PET-OMat-S (machine-learned potential) run on Ca2MnMoO6 [I4/m, tetragonal] finished: lowest optical phonon at the zone centre (negative if imaginary) = -142.8 cm⁻¹
HSE06 run on GaBN2 [P-4m2, tetragonal], uniaxial strain ε = -1% along [110] finished: lattice constant a = 2.805 Å, lattice constant c = 4.218 Å, density = 5.430 g/cm³, mean distance to the nearest neighbour = 1.700 Å, shortest distance from N to its first shell of neighbours = 1.636 Å, longest distance from N to its first shell of neighbours = 1.636 Å
PET-OMat-S (machine-learned potential) run on stannite Cu2ZnSiS4 [I-42m, tetragonal] finished: shear modulus (Hill average) = 36.92 GPa, Young's modulus (Hill average) = 96.05 GPa, Poisson's ratio (Hill average) = 0.301, longitudinal speed of sound in a polycrystal = 5.729 km/s, transverse speed of sound in a polycrystal = 3.057 km/s, elastic Debye temperature = 385.6 K
PBEsol run on CrN [I4/mmm, tetragonal], under biaxial strain of -2% in the (110) plane finished: density of states within about 0.4 eV of the Fermi level = 0.790 states/eV per atom, largest spin moment on one atom = 1.965 μB, energy relative to the unstrained cell = 16.36 meV/atom, mean in-plane stress, positive in tension = -15.28 GPa; vs experiment: unstrained CrN (orthorhombic antiferromagnetic, Pnma): ordered moment = 2.36 μB (for Cr, neutron diffraction)
PBEsol run on Ta2MoO8 [Cmmm, orthorhombic] finished: density of states within about 0.4 eV of the Fermi level = 0.178 states/eV per atom
LDA run on Nb2S3Te, two-dimensional crystal finished: density of states within about 0.2 eV of the Fermi level = 0.819 states/eV per atom
MACE-MPA-0 (machine-learned potential) run on Co2Sn3 [P-4c2, tetragonal] finished: volume = 18.1 Å³/atom
TPSS run on TiNi3 [I4/mmm] finished: calculated band gap = 0.00 eV
r2SCAN+D3(BJ) run on GaAlSe3 [Cmc2_1, orthorhombic], uniaxial strain ε = +2% along [001] (remark: doubtful) finished: hole mass (harmonic mean over directions) = 0.748 m_e
PBEsol run on ZrBi2Sb [Cmc21] finished: formation energy = -0.31 eV/atom
HSE06+D3 run on C2H4P4 [Cc], at 1.5 GPa (remark: without LO-TO splitting) finished: highest zone-center phonon frequency = 3132 cm-1
MACE-MPA-0 (machine-learned potential) run on MnRh5Co2 [I4/mmm] finished: volume = 13.5 Å³/atom
PBEsol run on Sr3CaZn4O8 [Pm, monoclinic] finished: volume = 13.2 Å³/atom
MS-B86bl run on CsCl-type PbSe, at 4 GPa finished: mean Fermi velocity = 5.569 10⁵ m/s
r2SCAN+rVV10 run on Ba2Pd2TeSeO12 [C2] finished: formation energy = -1.45 eV/atom
rev-vdW-DF2 run on MgSn3O4 [I4mm, tetragonal], +3.6% [110]/[001] shear strain finished: hole mass (harmonic mean over directions) = 0.921 m_e, energy relative to the unstrained cell = 1.079 meV/atom, shear stress = 0.536 GPa